Computed values

formula & symmetry & case & lab value & method & remark & computed electronic band gap [eV] \\
\hline
Ho$_{2}$CN$_{2}$O$_{2}$ & No. 164 & at 20 GPa & - & CAM-B3LYP & - & 8.14 \\
BaFeRhO$_{6}$ & No. 149 & - & - & HSE06 & doubtful & 1.62 \\
RaCaScPO6 & F-43m & on the lattice of RaCaScSbO6 & - & HSE06 & - & 4.49 \\
InPS$_{3}$ & No. 71 & - & - & revPBE0 & - & 3.16 \\
CuAl2-type Cr$_{2}$B & - & biaxial ε$_{∥}$ = -2%, (001) plane & unstrained Cr2B (tetragonal, I4/mcm): band gap 0 eV (metallic, no gap) & LDA & - & 0.00 \\
ordered Sr$_{0.25}$Ca$_{0.75}$HfSb$_{2}$ & No. 166 & at 2 GPa & - & SG4 & - & 0.00 \\
CoNiAl2 & I4/mmm & - & - & r2SCAN & - & 0.00 \\
NiPtO$_{4}$ & No. 164 & uniaxial [0001] strain of -3% & - & HSE06 & - & 1.23 \\
VMo$_{4}$Sn & No. 65 & at 1.5 GPa & - & r2SCAN & - & 0.00 \\
InAlTe2 & R3m & - & - & PBEsol & - & 0.00 \\
KBrI$_{6}$ & No. 166 & - & - & HSE06 & doubtful: the step to a band edge, which was taken from another method's bands, may not hold here & 1.79 \\
Cs$_{2}$NbBr$_{2}$I$_{4}$ & No. 139 & - & - & rVV10 & - & 0.00 \\
Y3ScO6 & R-3 & +0.75% biaxial strain in the (10-10) plane & - & HSE06 & - & 6.14 \\
SiSe$_{2}$ & No. 122 & at 6 GPa & SiSe2 (phase not stated) at ambient pressure: band gap 2.4 eV & HSE06 & - & 2.46 \\
TiMn$_{2}$S$_{6}$ & No. 12 & at 1 GPa & - & r2SCAN-L & - & 0.00 \\
O & No. 15 & - & - & LDA & - & 0.00 \\
Nb2Re2S7Te & Pm & +0.5% uniaxial strain along [010] & - & HISS & - & 1.16 \\
In$_{6}$S$_{7}$ & No. 11 & biaxial ε$_{∥}$ = -0.75%, (010) plane & unstrained In6S7 (P21/m): band gap 0.75 eV (intrinsic dark conductivity) & HSE06 & - & 0.75 \\
W$_{2}$TiSe$_{6}$ & No. 187 & fixed W$_{2}$TiS$_{6}$ cell & - & HSE06 & - & 0.00 \\
ordered In$_{0.125}$Ga$_{0.375}$Al$_{0.5}$N & No. 156 & - & - & DD-RSH-CAM & - & 3.07 \\
MgCdCu$_{3}$Ga & No. 186 & - & - & WC & - & 0.00 \\
KNaBeGeCl6 & R3 & +2% biaxial strain in the (0001) plane, other dimensions held & - & DD-r2SCANH & - & 7.22 \\
WTa2S2Se2Te2 & P3m1 & - & - & HISS & - & 0.00 \\
ZrNiGa & No. 194 & - & - & HISS+SOC & - & 0.00 \\
Co2Ni3Pt3Al4 & Pm & - & - & PBEsol+DMFT & - & 0.00 \\
GaBSbAs & No. 25 & - & - & TPSS & - & 0.00 \\
Y$_{4}$Ag$_{3}$Zn & No. 123 & biaxial ε$_{∥}$ = +2%, (001) plane & - & LDA & - & 0.00 \\
MgTiCl$_{6}$ & No. 148 & - & - & evGW0@r2SCAN & - & 4.72 \\
ordered LiBa$_{0.5}$Sr$_{0.25}$Ca$_{0.25}$P & No. 12 & uniaxial [100] strain of -1.5% & - & HSE06 & - & 1.49 \\
RbBrI$_{6}$ & No. 12 & fixed CsBrI$_{6}$ cell & - & DD-RSH-CAM & - & 2.08 \\
AlGa3TeSeS2 & P1 & P1 order with 0% unlike pairs & - & BEEF-vdW & - & 1.24 \\
Hf$_{4}$ZrSnN$_{8}$ & No. 38 & uniaxial [010] strain of +2.4% & - & MS2 & - & 0.37 \\